{"compound": "Ba9SrTi10O30", "space_group": "P4", "method": "r²SCANh", "a [angstrom]": 8.843, "unit-cell parameter c [angstrom]": 8.168}
{"compound": "half-Heusler MnPtSn", "space_group": "F-43m", "method": "DFT-LDA", "spin contribution to the Mn magnetic moment [μB]": 3.34, "measured": "ordered moment = 3.52 μB (cubic half-Heusler, for Mn, 2 K, powder neutron diffraction)"}